DFT results

Compound  Space group  Functional  Result  experiment
KBa₂NbS₄F₂  P-1, no. 2  r2SCAN+rVV10  net spin moment 0.00 μB per atom  -
InGaS2  P-1  r2SCAN+rVV10  average volume per atom 22.3 Å³ per atom  -
calcite-type indium(III) borate  -  r2SCAN+rVV10  average volume per atom 10.4 Å³ per atom  volume = 10.36 Å³/atom (296 K, diffraction)
KIn₂Sn₂  I4/mmm, no. 139  r²SCAN  incompressibility 34 GPa  -
KBeB3N4  Pmma  r²SCAN  theoretical bandgap energy 2.69 eV  -
Y2GaSbO7  Imma  r²SCAN  average volume per atom 12.0 Å³ per atom  -
In3SnPS3  P3m1  r2SCAN with independent particles and HSE06's gap  polarization anisotropy of the absorption onset 0.71 eV  -
Na₂TiO₃  P2₁/c, no. 14  r²SCAN  E_f -2.65 eV/atom  Na2TiO3 (phase not stated): formation enthalpy = -1591.2 kJ/mol (298 K)
HfZrN  Cmmm, no. 65  r²SCAN  theoretical density 9.99 g/cc; energy relative to the most stable decomposition products 10 meV per atom; density of states at the Fermi level 0.41 per eV per atom  -
indium telluride chloride (InTeCl)  Pm, no. 6  optB86b-vdW  net spin moment 0.00 μB per atom  -
Cs₂NaAlP₂  Ibam, no. 72  rev-vdW-DF2  theoretical density 3.66 g/cc; energy relative to the most stable decomposition products -64 meV per atom  -
B2SO6  C2  r2SCAN+rVV10  theoretical density 2.52 g/cc; energy relative to the most stable decomposition products 29 meV per atom; cohesive energy 5.62 eV/atom  -
PbSnS₂  R-3m, no. 166  r²SCAN  lowest zone-centre optical mode frequency -58 1/cm; maximum phonon frequency ω_max at the Gamma point (no NAC) 229 1/cm  -
NaPdH  Cmcm, no. 63  r²SCAN  theoretical density 5.25 g/cc; energy relative to the most stable decomposition products 68 meV per atom; cohesive energy 2.71 eV/atom; density of states at the Fermi level 0.18 per eV per atom  -
KNaMg₂H₃F₃  R-3m, no. 166  r2SCAN+rVV10  net spin moment 0.00 μB per atom  -
CaSnF₆  R-3, no. 148  r2SCAN+rVV10  mean refractive index change per unit pressure 23.94 10⁻³ per GPa; largest stress-optical coefficient 11.46 per TPa; maximum acousto-optic figure of merit M_2 for longitudinal waves 11.8 10⁻¹⁵ s³/kg; maximum Brillouin figure of merit n⁷p²/(ρv) 103.7 10⁻⁹ m² s/kg  -